Simulation summary

CsCl-type RuSi by DFT-PBE (remark: doubtful) → density of states within about 0.2 eV of the Fermi level 0.130 states/eV per atom
CdO [Fm-3m] by DFT-PBEsol → volume 13 Å³ per atom [lab value: volume 12.94 Å³/atom (diffraction)]
GaAl2BN4 [I-42m], -0.8% biaxial strain parallel to (100) by revTPSS → mean electron mass 0.39 electron masses
NaCl-type SnAs, uniaxial strain ∥ [001]: +2% by DFT-PBEsol → resistivity at 300 K 9 μΩ cm [lab value: unstrained SnAs (Fm-3m): resistivity 50 μΩ cm (298 K)]